{"formula": "Pt1 Sn1 Te4", "case": "atomically thin sheet", "xc": "HSEsol", "CBM depth below vacuum [eV]": 4.96}
{"formula": "Ga1 Mn1 Pt2", "sg": "#225", "xc": "WC", "net magnetization [Bohr magnetons per atom]": 1.01}
{"formula": "indium monosulfide", "case": "atomically thin sheet", "xc": "PBEsol+D3(BJ)", "remark": "doubtful", "direction-averaged hole mass mh (harmonic mean) [m_0]": 3.491}
{"formula": "CsPbCl2Br perovskite", "sg": "#123", "case": "-2% uniaxial strain along [100]", "xc": "PBEsol", "direction-averaged hole mass mh (harmonic mean) [m_0]": 0.155, "strain-induced change in total energy [meV atom⁻¹]": 2.968, "uniaxial stress (tension positive) [GPa]": -1.257}
{"formula": "Cu1 In1", "sg": "#123", "case": "started as P4/mmm", "xc": "WC", "calculated band gap [eV]": 0.00}
{"formula": "Mo3 S5 Ta1 Te3", "sg": "#6", "case": "-2.4% biaxial strain in the (001) plane", "xc": "PBE+D3(BJ)", "maximum distance from Ta to its first-shell neighbors [Å]": 2.389, "lattice strain Δd/d0 of the (001) planes [%]": 1.075}
{"formula": "Ba2 O6 Ti1 Zr1", "sg": "#25", "case": "at 4 GPa", "xc": "PBEsol", "mean atomic volume [Å³ per atom]": 13.5}
{"formula": "Zr3Se4S2", "case": "sheet", "xc": "PBEsol", "mean nearest-neighbor separation [Å]": 2.600, "thickness t measured between outermost atomic centres [Å]": 3.202, "cell parameter a [Å]": 6.406, "b-axis lattice constant [Å]": 11.09, "mean distance between the zirconium site and the 6 closest atoms [Å]": 2.631}
{"formula": "open-framework silicon (Si24)", "sg": "#63", "xc": "LDA", "bulk modulus B [GPa]": 82, "observed": "bulk modulus 91 GPa (powder, synchrotron X-ray diffraction in a diamond anvil cell)"}
{"formula": "Al1 As1 Ga1 Sb1", "sg": "#156", "case": "-0.8% biaxial strain in the (0001) plane", "xc": "PBE", "strain-induced change in total energy [meV atom⁻¹]": 1.482, "average in-plane stress (tensile positive) [GPa]": -1.077}
{"formula": "Al2 Ta1 Ti1", "sg": "#38", "xc": "PBEsol", "average DOS within approximately ±0.4 eV of the Fermi level [states/eV per atom]": 0.651}
{"formula": "InSbPAs", "sg": "Pmm2", "xc": "PBE+D3(BJ)", "remark": "doubtful", "average DOS within approximately ±0.2 eV of the Fermi level [states/eV per atom]": 0.257, "mean magnitude of the group velocity on the Fermi surface [10⁵ m/s]": 5.938}
{"formula": "Bi4 O3 Se3", "sg": "#5", "xc": "r²SCAN+D3(BJ)-ATM", "mean atomic volume [Å³ per atom]": 23.8}
{"formula": "Cs1 I1 K1 N1 O8", "sg": "#119", "case": "+1.2% uniaxial strain along [110]", "xc": "PBE", "remark": "doubtful: the average over energy may be far from the value at the Fermi level itself, and can even change the other way", "average DOS within approximately ±0.4 eV of the Fermi level [states/eV per atom]": 0.638}
{"formula": "Mo3 Nb1 Se8", "sg": "#187", "xc": "GFN1-xTB (tight binding)", "average DOS within approximately ±0.4 eV of the Fermi level [states/eV per atom]": 0.281}
{"formula": "SnSi2O6", "sg": "C222", "case": "on the lattice of GeSi2O6", "xc": "PBEsol", "calculated band gap [eV]": 3.29}